According to PET-MAD-S 1.6 (machine-learned potential), Ag1 I2 K1 in P3̄m1, #164 (remark: without LO-TO splitting) has a highest optical phonon frequency at Γ of 136 1/cm.
At the GGA-PBE level, B2 C1 Si1 Zn1 in Pmn2₁, #31 shows a density of states N(E) averaged over approximately EF ± 0.2 eV of 0.108 states/eV per atom.
At the GGA-PBEsol level, Al1 B1 Ga1 N3 in P3m1, #156 shows a mh* (harmonic average over directions) of 0.565 mₑ.
At the GGA-PBE level, I1 Na1 in Fm3̄m, #225 (-4.5% uniaxial strain along [111]) shows a mh* (harmonic average over directions) of 0.773 mₑ, a strain energy per atom of 4.025 meV atom⁻¹ and an applied uniaxial stress (σ > 0 for tension) of -0.792 GPa.
According to PET-OMat-S (machine-learned potential), Al2 Fe1 La3 O9 in P4/mmm, #123 has an average volume per atom of 11 A^3/atom.
At the GGA-PBEsol level, Ba2 O6 Sn1 Ta1 in P4/mmm, #123 (+1.2% biaxial strain in the (100) plane) shows a density of states N(E) averaged over approximately EF ± 0.2 eV of 0.097 states/eV per atom, a strain energy per atom of 3.449 meV atom⁻¹ and an average in-plane stress (tensile positive) of 3.397 GPa.
At the LAK level, Ga1 In1 O6 Y2 in R3, #146 (at 4 GPa) shows an average volume per atom of 13 A^3/atom.
According to GGA-PBEsol, hexagonal WC in P6̄m2, #187 has a unit-cell edge length a of 2.901 angstrom, a lattice constant c of 2.831 angstrom, a ρ of 15.76 g/cm³, a mean distance to the closest neighbouring atom of 2.193 angstrom and a closest interatomic contact involving tungsten of 2.193 angstrom. In experiments on it, a = 2.9, c = 2.828 Å (WC type) and the density is 15.7 g/cm³ (α, hexagonal, 293 K).
At the GGA-PBE level, a free-standing 2D crystal of P1 S3 Sn1 shows a unit-cell edge length a of 6.662 angstrom, a mean distance to the closest neighbouring atom of 2.225 angstrom and a thickness between the outermost atoms of 3.389 angstrom.
At the PBE+D3(BJ) level, Cl8 Sb1 Ta1 in Cmmm, #65 (at 1.5 GPa) shows a mh* (harmonic average over directions) of 0.792 mₑ.
According to GGA-PBE, Ge2 O8 Si1 W1 in Immm, #71 (+1.2% biaxial strain in the (001) plane) has a maximum first-shell O–neighbour separation r_max of 2.034 angstrom and an out-of-plane strain ε⊥ for the (001) orientation of -0.375 %.
At the GGA-PBEsol level, HfWN2 in P-3m1 (+0.5% biaxial strain in the (10-10) plane) shows an average volume per atom of 11 A^3/atom.
At the rigid-ion Morse (force field) level, Mg1 O2 Zn1 in P4/mmm, #123 shows an average volume per atom of 9 A^3/atom.
At the PBE+D3 level, B2 N1 P1 in P4̄m2, #115 (-0.8% biaxial strain in the (001) plane) shows a mh* (harmonic average over directions) of 0.271 mₑ, a strain energy per atom of 1.740 meV atom⁻¹ and an average in-plane stress (tensile positive) of -4.103 GPa.
At the GGA-PBE level, Ge1 Ir3 Pt1 Si3 in Pm, #6 shows a ρ of 12.79 g/cm³, a mean distance to the closest neighbouring atom of 2.421 angstrom, a unit-cell edge length a of 5.548 angstrom, a unit-cell parameter b of 3.486 angstrom, a lattice constant c of 6.236 angstrom and a conventional-cell β of 90.28 °.
At the GGA-PBEsol level, Ge1 Ni2 Si1 in P2₁, #4 shows a density of states N(E) averaged over approximately EF ± 0.2 eV of 0.360 states/eV per atom.
According to HSE, KNa2AsO4 in I-42m has a computed Eg^dir of 5.726 eV.
According to PET-MAD-S 1.6 (machine-learned potential), Al1 Ga2 In1 Sb4 in Cm, #8 (remark: without LO-TO splitting) has a highest optical phonon frequency at Γ of 310 1/cm.
At the GGA-PBEsol level, a free-standing 2D crystal of As1 Br1 V1 shows a magnetization M of 0.2 μB per atom.
At the GGA-PBE level, Ag1 Cu1 O1 in Cmme, #67 (remark: without LO-TO splitting) shows a highest optical phonon frequency at Γ of 652 1/cm.
At the GGA-PBEsol level, Cd1 Cs1 K1 Se2 in P4̄m2, #115 (on the lattice of CsKMgSe2) shows an elastic stiffness c33 of 54.98 GPa, an elastic stiffness c44 of 6.67 GPa, a Poisson's ratio (Hill) of 0.358, a polycrystalline longitudinal elastic wave velocity vl of 3.063 km/s, a transverse acoustic velocity vT in polycrystalline form of 1.441 km/s and a Debye temperature from elastic constants of 149.9 K.
At the GGA-PBEsol level, C4 Ta2 Ti1 V1 in P2/m, #10 (+1% biaxial strain in the (001) plane) shows a density of states N(E) averaged over approximately EF ± 0.2 eV of 0.405 states/eV per atom, a strain energy per atom of 3.830 meV atom⁻¹ and an average in-plane stress (tensile positive) of 6.215 GPa.
According to DFT-LDA, 15R-SiC has a heat of formation of -0.3 eV/atom. In experiments on it, the formation enthalpy is -65.6 kJ/mol, or -0.34 eV/atom (15R, 298 K).
At the GGA-PBE level, C2 Ti1 V1 in R3̄m, #166 (-1% biaxial strain in the (11-20) plane) shows an average volume per atom of 9 A^3/atom.
According to DFT-LDA, Si2 Ti1 Zr1 in Pmn2₁, #31 has a computed VBM–CBM gap of 0.0 eV.
According to GGA-PBEsol, a free-standing 2D crystal of Hf3 Se8 Ti1 (+1% uniaxial strain in its plane, at right angles to a shortest lattice vector) has a computed Eg^dir of 0.175 eV.
According to RPBE, Co10 Ni1 Pt5 in Pm, #6 (remark: doubtful: it includes the strain energy of another functional's geometry) has a heat of formation of 0.0 eV/atom.
According to PET-MAD-S 1.6 (machine-learned potential), Ge2 Sb1 Sc1 Te2 in P4mm, #99 (+1% biaxial strain in the (001) plane) has an average volume per atom of 24 A^3/atom.
According to GGA-PBEsol, Ag6 Mn1 O4 in P6₃mc, #186 has a magnetization M of 0.2 μB per atom.
According to MS2, C5 Ge1 Si5 Sn1 in R3, #146 (+2% biaxial strain in the (0001) plane) has an average volume per atom of 13 A^3/atom.
According to PBE+D3(BJ), In4 S3 Se1 in P3m1, #156 has an average volume per atom of 27 A^3/atom.
According to r2SCAN+rVV10, Se2 Sn1 in Pa3̄, #205 has an average volume per atom of 25 A^3/atom. Experiment gives Se2 Sn1 (P-3m1) a volume of 25.73 Å³/atom (diffraction).